DFT results

Within PBEsol, neutral Mg on the P site ($\mathrm{Mg_{P}}$) in a sheet of MgCaP$_{2}$Se$_{6}$ (30-atom cell) (remark: doubtful) is found to have a net spin magnetisation per cell of 0.000 μ_B and a largest single-site spin moment (m$_{max}$) of 0.159 μ_B.

VNb$_{5}$ (C2/m) was studied in OFR2, where its DOS within ~0.2 eV of E$_{F}$ equals 1.572 states/eV per atom.

The (001) surface of Y6AuAg5 (P2/m) (22.8 Å film) was studied in HSE06, where its workfunction equals 3.38 eV.

Mn substituting for Hf ($\mathrm{Mn_{Hf}}$) (site 1 of 3) in TaHfC$_{2}$ (P3m1) (1 in 9) was studied in r2SCAN (remark: doubtful: the run may have ended in a false, metastable or unconverged electronic or spin state), where its unit cell dimension a equals 3.196 Å, its cell length c equals 15.69 Å, its average of the 6 shortest interatomic distances from the doping site equals 2.248 Å and its relative change in volume per atom equals -1.442 %.

A neutral Nb vacancy in KSrNb2O6F (Immm) (44-atom cell) was studied in r²SCAN+rVV10, where its net spin magnetisation per cell equals 1 μ_B and its largest single-site spin moment (m$_{max}$) equals 0.285 μ_B.

The (001) surface of TlI3 (Pnma) (14.4 Å film) was studied in PBEsol, where its EA equals 4.49 eV.

Within HSE06, Zr3Ir2AuAl3 (P-62m) is found to have a DOS within ~0.2 eV of E$_{F}$ of 0.155 states/eV per atom.

Te substituting for Ta ($\mathrm{Te_{Ta}}$) in TaGdO$_{4}$ (P2/c) (1 in 4) was studied in PBEsol+SOC (remark: doubtful), where its net spin magnetisation per cell equals 26.82 μ_B, its largest single-site spin moment (m$_{max}$) equals 6.733 μ_B and its magnitude of the largest atomic orbital magnetic moment equals 0.017 μ_B.

Within PBEsol, the (0 1 0) facet of La$_{2}$C$_{2}$O (C2/c) (4.3 Å film) is found to have an avg. NN distance r$_{NN}$ of 1.922 Å, a film thickness (nucleus to nucleus) of 2.111 Å and a shortest interatomic distance of 1.331 Å.

Within r2SCAN, the (001) surface of TaPt3Ni (C2/c) (4.4 Å film) is found to have an avg. NN distance r$_{NN}$ of 2.549 Å, a film thickness (nucleus to nucleus) of 3.040 Å and a shortest interatomic distance of 2.500 Å.

Within rVV10, a neutral vacant Se site ($\mathrm{Va_{Se}}$) (site 5 of 8) in ZrHf$_{4}$Se$_{8}$Te$_{2}$ (P3m1) (45-atom cell, from the pure elements) is found to have an E$_{form}$ of 3.10 eV.

A neutral O interstitial in BaSr2O (Fd-3m) (32-atom cell, from the pure elements) was studied in SevenNet-l3i5 (machine-learned potential), where its E$_{form}$ equals -6.13 eV.

Within MEAM (force field), MoPd12 (Im-3) is found to have a mean atomic volume of 15.4 Å3/atom.

Within MACE-MPA-0 (machine-learned potential), VS (Pnma) is found to have a mean atomic volume of 13.3 Å3/atom. In experiments on it, the volume is 14.11 Å³/atom (diffraction).

Substitutional Cu ($\mathrm{Cu_{Sn}}$) in gray tin (Sn) (1 in 32) was studied in r2SCAN (remark: doubtful), where its substitution energy E$_{sub}$ equals 1.48 eV.

Within PBEsol, GaInCd$_{4}$Ag$_{2}$Se$_{8}$ (Amm2) is found to have a ΔH$_{f}$ of -0.47 eV atom⁻¹.